- orthorhombic WRuSi (tungsten ruthenium silicide) [Pnma, #62]: r²SCAN net spin moment 0.0 μB/atom
- Zr3ON [R-3]: r²SCAN spread of the SC gap Δ(k) over the FS (r2SCAN, incl. any SOC correction) 28 %, r2SCAN London penetration depth λ_L in the clean limit, including any SOC correction 85 nm, clean-limit coherence length (r2SCAN, with any SOC correction) 46 nm, r2SCAN λ⟨ω²⟩ with spin-orbit correction where applied 680 meV², r2SCAN logarithmically averaged phonon energy ħω_log, with the spin-orbit coupling correction if any 25.7 meV, depairing current density J_d of the defect-free crystal 30 MA/cm²
- SnBrF [P21/c]: r²SCAN computed band-gap energy 3.4 eV
- rhombohedral K2BaOs4O12 (potassium barium osmium oxide) [R-3, #148]: r2SCAN+rVV10 V/N 15 Å^3/atom
- Sc4Se3S [P-3m1], spin-orbit: if heavy: r²SCAN ρ_ph(300 K) along the most conductive axis 37.96 μΩ·cm, resistivity anisotropy ρ_max/ρ_min 2.88, Ziman resistivity ρ_e-ph at T = 77 K (r²SCAN plus SOC correction, if any) 6.36 μΩ·cm, r2SCAN phonon-limited temperature coefficient of resistivity α at 300 K with any correction for spin-orbit coupling 0.373 % per K, electron transport relaxation time τ_tr at 300 K (Drude model, r2SCAN, incl. any SOC correction) 15.4 fs, Drude plasma frequency from r2SCAN, SOC-corrected where applicable 2.56 eV
- orthorhombic NiCoZr2GeSb [I212121, #24]: r²SCAN shear elastic modulus 86 GPa, E-modulus 215 GPa
- trigonal Sc-Co-Cu-Sn compound Sc6Co5Cu3Sn6 [P3m1, #156]: r²SCAN E_form -0.5 eV/atom
- hexagonal tantalum diboride: GGA-PBEsol V/N 9 Å^3/atom [measured: volume 8.90 Å³/atom (diffraction)]
- Ga3AlN4 [P63mc]: Boltzmann equation in the hybrid HSE06 relative coherence contribution to the lattice thermal conductivity at 300 K (BTE, HSE06) 0.28 %, ratio of κ_L along the most conductive direction to that along the least conductive at 300 K (Boltzmann transport, HSE06) 1.03, smallest eigenvalue of κ_lat (HSE06, phonon BTE, T = 300 K) 139.41 W/m-K, mean relative phonon linewidth at 300 K (BTE, HSE06) 0.34 %, orientation-averaged phonon thermal conductivity at 300 K calculated with the HSE06 hybrid functional 140.9 W/m-K
- orthorhombic Mg2AsN3 [Cmc21, #36], (010) face: r²SCAN E_surf 1.5 J/m²
- monoclinic TaW5O20N [Cm, #8]: r2SCAN+U E_form -2.1 eV/atom
- cubic Mg-Pd-Sn compound MgPd2Sn [Fm-3m, #225], (211) face: r²SCAN E_surf 1.1 J/m²
- triclinic NiGe2SiO7 [P1, #1]: GGA-PBEsol maximum local magnetic moment 1.55 μ_B, volume magnetization μ_0M 0.00 T, ferromagnetic stabilization energy relative to the lowest competing magnetic order -2 meV per magnetic atom
- orthorhombic TlCuZnI4 (thallium copper zinc iodide) [I222, #23]: r²SCAN computed band-gap energy 2.6 eV
- tetragonal SrRhAl4Si2 (strontium rhodium aluminum silicide) [P4/mmm, #123]: r²SCAN shear elastic modulus 59 GPa, E-modulus 148 GPa
- orthorhombic Ti3AlN (titanium aluminum nitride) [Cmcm, #63]: r²SCAN bulk modulus 156 GPa
- Ba2NiO3 [Immm]: r2SCAN+U crystallographic density D_x 6.11 g cm⁻³, E_hull (compound itself excluded from the hull) 43 meV atom⁻¹
- tetragonal SrCu2Ge2 (strontium copper germanide) [I4/mmm, #139]: r2SCAN+rVV10 crystallographic density D_x 6.58 g cm⁻³, E_hull (compound itself excluded from the hull) -17 meV atom⁻¹, atomization energy per atom 4.08 eV/atom, DOS at E_F 0.30 per eV per atom
- orthorhombic SO2Cl2 (sulfuryl chloride) [Fdd2, #43]: optB86b-vdW crystallographic density D_x 2.10 g cm⁻³, E_hull (compound itself excluded from the hull) -53 meV atom⁻¹
- tetragonal RhSbO4 [I41md, #109]: r²SCAN E_form -1.3 eV/atom
- SrErS2 [R-3m]: linear response in r2SCAN λ 0.32
- tetragonal Ta3Ge (tantalum germanide) [I-4, #82], (100) face: r²SCAN E_surf 2.6 J/m²
- tetragonal SmNiB4 (samarium nickel boride) [I4/mmm, #139]: r²SCAN intrinsic resistivity at 300 K 34 μΩ·cm
- ScRhSe3 [R3c], temperature: 600, bands: hse06, doping: 21: Boltzmann transport at a constant relaxation time (r2SCAN's bands fitted to HSE06's, with spin-orbit coupling) thermoelectric power for 10²¹ holes/cm³ at 600 K assuming a constant relaxation time 91 μV K⁻¹, hole conductivity effective mass at p = 10²¹ cm⁻³ and 600 K 1.49 m₀, N_v*K* (p = 10²¹ cm⁻³, T = 600 K) 1.1, maximum p-type power factor at 600 K (τ = 10 fs) 13.9 μW/(cm K²), p-type PF_max (best axis, 600 K, τ = 10 fs) 24.7 μW/(cm K²), ratio of the maximum p-type power factor along the best axis to the worst-axis power factor at the same carrier concentration and 600 K 2.2
- PrBiHf2O7 [P21]: HSE (remark: 4f levels left out) computed E_g (direct) 4.72 eV
- monoclinic Be2B2O5 [Cm, #8]: r²SCAN computed E_g (direct) 7.62 eV
- CuAuAs2Te2 [Cc]: r²SCAN crystallographic density D_x 7.31 g cm⁻³, E_hull (compound itself excluded from the hull) 39 meV atom⁻¹, atomization energy per atom 2.96 eV/atom
- tetragonal Nb8NiPTe8 [P422, #89]: r2SCAN+rVV10 computed band-gap energy 0.0 eV
- trigonal InMnAsO6 [P312, #149]: r2SCAN+U V/N 10 Å^3/atom
- cubic Na4Li8Sn3Sb (sodium lithium tin antimonide) [Pm-3m, #221]: r²SCAN smallest eigenvalue of the plasma frequency tensor 3.75 eV, ω_p,mid/ω_p,max (principal values) 1, planar-surface α_s 51 %, daylight transmittance at a film thickness of 10 nm 87 %, negative of the ratio of the real to the imaginary part of the permittivity at 633 nm 0.00, R at 633 nm 4 %
- tetragonal Hf2Al5Si (hafnium aluminum silicide) [P-4m2, #115], spin-orbit: if heavy: the Boltzmann equation for a metal (r2SCAN, scaled by Ziman's formula, with PBEsol's spin-orbit correction) Ziman resistivity ρ_e-ph at T = 77 K (r²SCAN plus SOC correction, if any) 1.38 μΩ·cm
- tetragonal WOF4 (tungsten oxytetrafluoride) [I4/m, #87], (211) face: r2SCAN+U+rVV10 (remark: perhaps lowered by a distortion) E_surf 0.0 J/m²